Calculated properties

Compound & Space group & Case & measured & Functional & Remark & Result \\
\hline
titanium silicide (TiSi$_{2}$) & Fm$\bar{3}$m & - & TiSi2 (Fddd): volume 14.14 Å³/atom (diffraction) & PBE & - & atomic volume 17.8 A^3/atom \\
CdCl2 & - & sheet & - & PET-MAD-S 1.6 (machine-learned potential) & - & lowest optical phonon frequency at Γ (imaginary shown as negative) 122.2 cm⁻¹ \\
Cd2ZnSeTe2 & Imm2 & +3% biaxial strain in the (100) plane, other dimensions held & - & r2SCAN & - & calculated minimum vertical band gap 0.750 eV \\
TlInS2-III & P63/mmc & +2% biaxial strain in the (11-20) plane, other dimensions held & - & MACE-MPA-0 (machine-learned potential) & - & strain energy per atom 5.790 meV per atom; mean in-plane stress (negative in compression) 1.777 GPa \\
sodium gallium aluminum oxide (Na$_{2}$GaAlO$_{4}$) & P$\bar{3}$m1 & - & - & PBEsol & without LO-TO splitting & ω$_{max}$(Γ) 706 cm⁻¹ \\
CuInSnO4 & Pmc21 & at 2.5 GPa & - & r2SCAN & - & D(E) averaged from about 0.4 eV below to about 0.4 eV above E$_{F}$ 0.179 states/eV per atom \\
rhombohedral perovskite CsGeI$_{3}$ & - & - & - & r2SCAN & - & reciprocal of the direction-averaged inverse hole effective mass 0.155 m_e \\
MoWSSe$_{3}$ & Cm & (100)-plane biaxial strain: -2.4% & - & GFN1-xTB (tight binding) & doubtful & conduction-band effective mass 0.66 m_e \\
Ge$_{2}$SiC & P$\bar{4}$m2 & (001)-plane biaxial strain: -2% & - & GFN1-xTB (tight binding) & - & D(E) averaged from about 0.2 eV below to about 0.2 eV above E$_{F}$ 0.106 states/eV per atom; strain energy per atom 7.510 meV per atom; mean in-plane stress (negative in compression) -3.395 GPa \\
AlIn3P4 & P-43m & - & AlIn3P4 (alloy, P63mc): band gap 2.05 eV (nanostructure, 300 K, cathodoluminescence) & LDA & - & calculated E$_{g}$ 1.23 eV \\
Sc2OSeTe & Cm & - & - & MACE-MPA-0 (machine-learned potential) & doubtful: the cells may differ in a second way, such as a distortion that only some of them made, so their differences needn't come from the stated change & atomic volume 20.4 A^3/atom \\
orthorhombic FeSe & Cmme & +1.5% biaxial strain parallel to (001), zero out-of-plane strain & - & LDA & - & calculated E$_{g}$ 0.00 eV \\
iron chloride (FeCl$_{3}$) & - & 2D sheet & - & r2SCAN & - & calculated minimum vertical band gap 1.480 eV \\
Ag-Ni-Cu compound AgNiCu$_{2}$ & R$\bar{3}$m & - & - & MACE-MPA-0 (machine-learned potential) & - & elastic stiffness c44 39.39 GPa; Poisson's ratio (Voigt–Reuss–Hill average) 0.340; polycrystalline longitudinal elastic wave velocity v$_{l}$ 4.466 km s⁻¹; v$_{t}$ (polycrystal) 2.197 km s⁻¹; θ$_{D}$ from the mean sound velocity 309.5 K \\
Ga$_{2}$NP & P3m1 & - & - & r2SCAN & - & E$_{f}$ -0.30 eV atom⁻¹ \\
ferroelectric NbLiO$_{3}$ & - & P = 1.5 GPa & - & PBEsol & - & lowest optical phonon frequency at Γ (imaginary shown as negative) 151.3 cm⁻¹ \\
LaNbO4 & I41/a & +1.5% biaxial strain in the (001) plane, other dimensions held & - & r2SCAN & - & strain energy per atom 6.010 meV per atom; mean in-plane stress (negative in compression) 4.352 GPa \\
Pb$_{6}$SeTe$_{5}$ & C2/m & (100)-plane biaxial strain: +1.2% & - & GLLB-SC & - & conduction-band effective mass 0.17 m_e \\
B$_{4}$NP$_{2}$As & Amm2 & P = 8 GPa & - & PET-OMat-S (machine-learned potential) & - & atomic volume 10.4 A^3/atom \\
indium gallium nitride (InGa$_{2}$N$_{3}$) & P3m1 & - & - & LDA & - & E$_{f}$ -0.53 eV atom⁻¹ \\
ZrHf$_{2}$Se$_{5}$Te & Cm & - & - & PBE+D3(BJ) & - & distance from selenium to the closest atom in its first coordination shell 2.636 Å; longest Se bond length in the first coordination shell 2.709 Å \\
YSc2In2N5 & Immm & - & - & HSEsol & - & calculated E$_{g}$ 1.96 eV \\
Hf3NbO8 & Amm2 & +1.5% biaxial strain in the (001) plane & - & r2SCAN & doubtful & D(E) averaged from about 0.4 eV below to about 0.4 eV above E$_{F}$ 0.296 states/eV per atom \\
ZnMgSSe & P3m1 & - & - & PET-MAD-S 1.6+D3(BJ) (machine-learned potential) & - & E$_{f}$ -1.25 eV atom⁻¹ \\
MgZnO2 & R3m & at 8 GPa & MgZnO2 (alloy, P63mc): band gap 4.5 eV (film) & GW (G0W0 from PBE) & - & calculated E$_{g}$ 3.65 eV \\
strontium tin zirconium oxide (Sr$_{2}$SnZrO$_{6}$) & Amm2 & P = 8 GPa & - & PBE & - & longest Sr bond length in the first coordination shell 2.914 Å; volume change -4.758 % \\
cobalt hafnium silicide (Co$_{2}$HfSi$_{2}$) & I4/mmm & uniaxial strain ∥ [001]: +2.4% & - & LDA & - & lowest optical phonon frequency at Γ (imaginary shown as negative) 143.8 cm⁻¹ \\
indium gallium aluminum oxide (In$_{2}$GaAlO$_{6}$) & R3 & - & - & GW (G0W0 from PBE) & - & calculated E$_{g}$ 3.70 eV \\
ordered Si$_{0.5}$Ge$_{0.5}$ & P2$_{1}$/m & - & - & GW (G0W0 from PBE) & - & calculated minimum vertical band gap 1.083 eV \\
Zn$_{7}$S$_{4}$Se$_{3}$ & R3m & R3m configuration, 14% heteroatomic pairs & - & PBEsol & - & atomic volume 20.6 A^3/atom \\
barium lead tin sulfide (BaPbSn$_{2}$S$_{4}$) & C2/m & (010)-plane biaxial strain: +1.5% & - & PBE & - & strain energy per atom 2.259 meV per atom; mean in-plane stress (negative in compression) 0.899 GPa \\
CoPtNi6 & P4/mmm & - & - & PBEsol & - & E$_{f}$ -0.02 eV atom⁻¹ \\